1. NaFeAlH6 [#216]: r2SCAN V/N 8.4 Å³/atom
2. FeGa3N4 [#156]: r2SCAN V/N 11.4 Å³/atom
3. AlSeF7 [#1]: r2SCAN V/N 14.9 Å³/atom
4. SrCuZnF7 [#74]: r2SCAN V/N 13.8 Å³/atom
5. Au5SbS4 [#2]: r2SCAN+rVV10 V/N 22.9 Å³/atom
6. Pd3Se [#63]: r2SCAN V/N 16.7 Å³/atom
7. Pb2F3 [#29]: r2SCAN+rVV10 V/N 18.5 Å³/atom
8. neodymium disulfide [#62]: r2SCAN V/N 22.1 Å³/atom; vs measured: NdS2 (P4/nmm): volume = 21.65 Å³/atom (diffraction)
9. Sc2SnO5 [#36]: r2SCAN+rVV10 V/N 13.2 Å³/atom
10. boron trioxide [#173]: r2SCAN+rVV10 V/N 20.8 Å³/atom; vs measured: B2O3 (P3121): volume = 9.05 Å³/atom (diffraction)
11. Li2AgO2 [#71]: r2SCAN V/N 11.1 Å³/atom
12. V2Au3P3 [#166]: r2SCAN+rVV10 V/N 15.5 Å³/atom
13. SnMo2O8 [#12], non-spin-polarized: r2SCAN+U V/N 15.8 Å³/atom
14. YZr5O9Se2F [Pmm2]: r2SCAN V/N 13.5 Å³/atom
15. YGe3N5 [#14]: r2SCAN V/N 12.8 Å³/atom
16. AgAsSe3 [#29]: r2SCAN+rVV10 V/N 25.8 Å³/atom